Computed values

PBE0@PBE predicts that AlGa2N3 (Imm2) (+1.5% equibiaxial strain in (001), other strain components zero) has a calculated energy band gap of 4.19 eV. When AlGa2N3 (alloy, P63mc) is measured, the band gap is 4.09 eV (film, photoluminescence peak).

PBE+D4 gives InGaNAs (Pm) (uniaxial strain ∥ [010]: +1%) a calculated energy band gap of 0.00 eV.

PBE+D3(BJ) gives ZnTiO2Cl2 (Pmm2) a calculated energy band gap of 2.21 eV.

r2SCAN+D3(BJ) predicts that SnSi3O8 (C2/m) (Cm ordering) has a calculated energy band gap of 4.38 eV.